RPBE run on titanium aluminum nitride Ti3AlN in No. 221 finished: cell volume per atom = 14 A^3/atom
CHGNet 0.3.0 (machine-learned potential) run on cobalt nickel silicide CoNi3Si4 in No. 6 (remark: doubtful: it relaxed to a cell whose proportions differ from the given one's by over 8%) finished: cell volume per atom = 12 A^3/atom
LDA run on titanium zirconium sulfide TiZrS4 in No. 156 finished: cell volume per atom = 20 A^3/atom
GGA-PBE run on yttrium scandium aluminum nitride YSc2Al2N5 in No. 160 finished: cell volume per atom = 11 A^3/atom
GGA-PBEsol run on Ba-Zn compound BaZn in No. 221 finished: cell volume per atom = 32 A^3/atom
SevenNet-l3i5 (machine-learned potential) run on BaBiS2Br in No. 107 (remark: doubtful: it relaxed to a cell whose proportions differ from the given one's by over 8%) finished: cell volume per atom = 39 A^3/atom
SevenNet-0 (machine-learned potential) run on platinum palladium silicide PtPdSi2 in No. 26, -3% isotropic strain within the (001) plane finished: cell volume per atom = 15 A^3/atom
PBE+D3(BJ) run on CuGaS2 in P4/mmm, -2.4% uniaxial strain along [001] finished: cell volume per atom = 15 A^3/atom; vs experimental value: unstrained CuGaS2 (I-42d): volume 18.75 Å³/atom (diffraction)
r²SCAN run on strontium magnesium tin oxide Sr2MgSn2O7 in No. 113 finished: cell volume per atom = 17 A^3/atom
GGA-PBE run on Hf-Lu compound HfLu in No. 187 finished: cell volume per atom = 25 A^3/atom
GGA-PBE run on Hf2Ta3C5 in R-3m finished: cell volume per atom = 12 A^3/atom
GGA-PBEsol run on CuInNF in No. 156 finished: cell volume per atom = 15 A^3/atom